Simulation summary

Formula	Space group	Method	Calculated energy band gap [eV]	lab value
monoclinic Gd2V2O2Se3	C2/m	DFT (r2SCAN)	1.36	-
orthorhombic LaTeCl	Pnma	DD-r²SCANH with spin-orbit coupling	1.68	-
Mn2FeIr5	Amm2	DFT (r2SCAN)	0.00	-
monoclinic Tl2Ag5In5(SO4)12	P2/m	hybrid DFT (HSE06)	3.69	-
cubic Bi2CdS4	Fd-3m	hybrid DFT (HSE06)	1.53	-
orthorhombic YInSe3	Cmc2_1	DD-r²SCANH with spin-orbit coupling	2.58	-
cubic AsS3	P4_132	hybrid DFT (HSE06)	3.35	-
tetragonal Mo2MnSi2	P4/mbm	DFT (r2SCAN)	0.00	-
monoclinic Cs4Na2Li2Cu2Ga2Se5S3	C2	HSEsol	2.67	-
cubic PdO	Fm-3m	hybrid DFT (HSE06)	1.78	PdO (P42/mmc): band gap = 1.0 eV
orthorhombic Cs2TlVSe4	Fddd	hybrid DFT (HSE06)	2.50	-
orthorhombic IrCuGa2	Cmme	DFT (r2SCAN)	0.00	-
tetragonal Mg3Al2P4	P-42m	DFT (r2SCAN)	1.24	-
orthorhombic AlCrTa2O8	Imm2	hybrid DFT (HSE06)	4.18	-
rhombohedral GaAlSb2	R3m	DD-r²SCANH with spin-orbit coupling	0.83	-
monoclinic SrCa2GeI2	C2/m	r²SCAN+rVV10	0.84	-
trigonal PbCd7Cl12F6	P312	DD-RSH-CAM with spin-orbit coupling	4.87	-
Zn3Ta2O8	C2/c	DD-RSH-CAM with spin-orbit coupling	6.86	band gap = 4.5 eV (powder, UV-Vis diffuse reflectance)
monoclinic Hg2SO3F4	P2_1/c	HSEsol	2.88	-
triclinic KPb12MoS14	P1	hybrid DFT (HSE06)	0.98	-
hexagonal GaRhO3	P6_3/mmc	DFT (r2SCAN)	1.90	-
monoclinic Na2Lu4Si8PN17	Cm	DD-r²SCANH with spin-orbit coupling	4.47	-
orthorhombic Al2N3H3	Cmc2_1	hybrid DFT (HSE06)	4.92	-
tetragonal KNaLaNbO5	P4/nmm	DFT (r2SCAN)	4.05	-
ferroelectric LiNbO3	-	DFT (r2SCAN)	4.00	band gap = 4.0 eV (approximate value)
orthorhombic TlAuSe	Cmcm	hybrid DFT (HSE06)	1.03	-
orthorhombic KMoReO7	Cmc2_1	r²SCAN+U+rVV10	1.95	-
monoclinic YScBr3	C2/m	HSE06+D3	1.08	-
Cm3O	P-3m1	DFT (r2SCAN)	0.00	-
NaSiB6	Cmce	DD-r²SCANH	3.02	-
hexagonal ZrGe2	P6_222	hybrid DFT (HSE06)	0.00	ZrGe2 (oC12 (ZrSi2), Cmcm): band gap = 0 eV (a metal, no gap)
monoclinic Ag2HgSiTe3Se	Cm	hybrid DFT (HSE06)	0.93	-